Simulation summary

## GeO4Zr (No. 65), -0.75% (010) biaxial strain
DFT-LDA results
average volume per atom: 10.9 A^3/atom
experiment: unstrained GeO4Zr (I41/a): volume = 10.41 Å³/atom (diffraction)

## Al2NP (No. 156)
DFT (PBEsol) results
lowest q = 0 optical phonon frequency ν_opt (minus sign if imaginary): 145.5 cm⁻¹